## Sr2Ca2Bi2O(100) (Imm2, orthorhombic), 7.2 Å thick film
PBEsol results
work function φ: 3.33 eV

## Fe2AlB2 MAB phase, substitutional C impurity at the B site, C doping level: 25%
LDA results
remark: doubtful: the average over energy may be far from the value at the Fermi level itself, and can even change the other way
density of states within about 0.4 eV of the Fermi energy: 0.441 states/eV per atom

## Ag2AlGaTe4 (I-4, tetragonal), neutral native Al interstitial, 32-site supercell, all Δμ = 0 relative to the elemental phases
PET-OMAD-S+D3(BJ) (machine-learned potential) results
formation energy: 0.78 eV

## CdI2-type hafnium diselenide
r2SCAN+rVV10 results
remark: doubtful: it includes the strain energy of another functional's geometry
enthalpy of formation: -1.55 eV atom⁻¹

## Ba4TeS3 (Pm-3m)
PBEsol results
calculated band gap: 1.77 eV

## NaLuS2 (R-3m)
r2SCAN results
cell parameter a: 3.888 Å
c: 19.79 Å
observed: a = 3.891 Å (X-ray diffraction)

## B20 rhodium germanide(001) (P2_13, cubic), 4.8 Å thick film
r2SCAN results
work function φ: 4.52 eV

## HfTiSi4(010) (Amm2, orthorhombic), 5.4 Å thick film
PBE results
mean NN distance: 2.521 Å
film thickness measured between the outermost atomic centers: 3.877 Å
closest atom–atom distance: 2.369 Å

## TiSnPt2S2Se6 (Cm, monoclinic)
LDA results
remark: doubtful: the gap is so narrow that the bands may be crossed or inverted
calculated band gap: 0.10 eV

## WTiMoS6 (P3m1, trigonal), substitutional As impurity at the S site (site 5 of 6), As doping level: 16.7%
LDA results
density of states within about 0.4 eV of the Fermi energy: 0.500 states/eV per atom

## Ti5Ge3 (P6_3/mcm, hexagonal), substitutional Ta impurity at the Ti site (8-fold site), substituted fraction x = 1/20
PBEsol results
cell parameter a: 7.508 Å
c: 5.163 Å
⟨d_NN⟩ (dopant site, 8-fold coordination): 2.662 Å
atomic volume change ΔΩ/Ω_0: 0.532 %

## TaVTe4Se4 (P2, monoclinic)
PET-OMat-S (machine-learned potential) results
enthalpy of formation: -0.35 eV atom⁻¹

## GeSiO4(010) (Cmmm, orthorhombic), 6.1 Å thick film
HSE06@PBE results
valence band maximum below the vacuum level: 9.31 eV

## Ga5AlN6 (Cm, monoclinic), neutral Ga vacancy (site 4 of 5), 36 atoms/cell
PBE+D3(BJ) results
total spin moment per cell: 3 μ_B
maximum spin magnetic moment on a single atom: 0.579 μ_B

## beta-molybdenum disilicide (P6_222, hexagonal)
HSE06 results
calculated E_g (direct): 1.141 eV

## KSrCl3 (P4/mbm, tetragonal)
PET-MAD-S 1.6 (machine-learned potential) results
average volume per atom: 33.2 Å^3/atom

## Pt2Ga3, film with its surfaces parallel to the (0001) planes, thickness ≈ 10 Å, In substituted for the outermost Ga
PBEsol results
calculated band gap: 0.00 eV

## Co2HfSi2(100) (I4/mmm, tetragonal), 7.4 Å thick film
PBE results
work function φ: 4.57 eV

## La2YScO6 (R3, rhombohedral)
PW91 results
remark: doubtful
m_h* (harmonic average over directions): 2.101 m₀

## YGaAlN3 (Cm, monoclinic)
MACE-MPA-0+D3(BJ) (machine-learned potential) results
incompressibility: 162 GPa

## ZrTiO4 (Pc), (010) surface, 9.9 Å film
PET-OMat-S (machine-learned potential) results
specific surface energy: 0.62 J m-2

## BiSbTe3 (P2_1/m, monoclinic), nanosheet, 2-layer stack
HSE06@PBE results
calculated band gap: 0.71 eV

## niobium disulphide(001) (P4_2/mnm, tetragonal), 8.2 Å thick film
vdW-DF-C09 results
density of states within about 0.2 eV of the Fermi energy: 0.547 states/eV per atom

## Sr2LaRuO6 (R-3, rhombohedral)
r2SCAN results
remark: not the ground state
maximum spin magnetic moment on a single atom: 1.635 μ_B

## C49 titanium disilicide(001), 5.3 Å thick film
rVV10 results
density of states within about 0.2 eV of the Fermi energy: 0.488 states/eV per atom

## zinc tin nitride(100) (Pca2_1, orthorhombic), 5.9 Å thick film
r2SCAN results
E_vac − E_CBM: 4.65 eV

## Hf2Ni8As3P (Amm2)
revTPSS results
remark: doubtful: it includes the strain energy of another functional's geometry
enthalpy of formation: -0.63 eV atom⁻¹

## HfSnS4 (P-3m1, trigonal), neutral Li at an interstitial site, 24-site supercell, all Δμ = 0 relative to the elemental phases
PBE+D3(BJ) results
formation energy: -1.84 eV

## rock-salt BaO (Fm-3m), (001) surface, 11.2 Å film
LAK results
remark: doubtful: it includes the strain energy of another functional's geometry
specific surface energy: 0.38 J m-2

## scrutinyite-type stannic oxide
LDA results
remark: doubtful: it includes the strain energy of another functional's geometry
enthalpy of formation: -2.02 eV atom⁻¹
observed: SnO2 (tetragonal, P42/mnm): formation enthalpy = -580.7 kJ/mol, or -2.006 eV/atom (298 K)

## B2 ZrOs(110), 13.9 Å thick film
PET-MAD-S 1.6 (machine-learned potential) results
specific surface energy: 2.60 J m-2

## titania (anatase)
PBE results
cell parameter a: 3.799 Å
c: 9.700 Å
crystallographic density D_x: 3.789 g/cm^3
mean NN distance: 1.946 Å
mean nearest-neighbour (NN) distance of titanium for a coordination number of 6: 1.965 Å
observed: a = 3.776, c = 9.486 Å (anatase), density = 3830 kg/m³ (anatase)